Computed values

HSE12 run on monoclinic CdPb3Se2STe [No. 8], on the lattice of CdHg3Se2STe finished: theoretical minimum direct band gap = 1.704 eV
SevenNet-0 (machine-learned potential) run on La2AuZnSi2 [P-6m2] (remark: without LO-TO splitting) finished: maximum zone-center phonon frequency (no LO-TO splitting) = 277 cm^-1
PBEsol run on monoclinic ordered Cd0.4Zn0.6O [No. 8], +2.4% uniaxial strain along [100], other dimensions held (remark: without LO-TO splitting) finished: maximum zone-center phonon frequency (no LO-TO splitting) = 508 cm^-1
HSE06 run on tetragonal Ga2AlBP4 [No. 111], on the lattice of Ga2AlBAs4 finished: theoretical VBM–CBM gap = 1.55 eV
HSE12 run on orthorhombic molybdenum monocarbide (MoC) [No. 63] (remark: without LO-TO splitting) finished: maximum zone-center phonon frequency (no LO-TO splitting) = 570 cm^-1
BEEF-vdW run on tetragonal MnFePtNi3 [No. 99] finished: electronic density of states near the Fermi level (within about 0.4 eV) = 1.138 states/eV per atom, spin polarisation of the electronic states near the Fermi level = -29.46 %, largest single-site spin moment (m_max) = 3.374 Bohr magnetons
PBEsol run on cubic Li3Tl [No. 225], at 1.5 GPa finished: electronic density of states near the Fermi level (within about 0.2 eV) = 0.369 states/eV per atom, average electron speed at the Fermi level = 8.809 10⁵ m/s
r2SCAN run on magnesium metagermanate ilmenite, -0.5% uniaxial strain along [0001] (remark: without LO-TO splitting) finished: maximum zone-center phonon frequency (no LO-TO splitting) = 716 cm^-1; vs experiment: unstrained MgGeO3 (R-3): highest zone-centre phonon 722 cm⁻¹ (powder, Raman and infrared spectroscopy)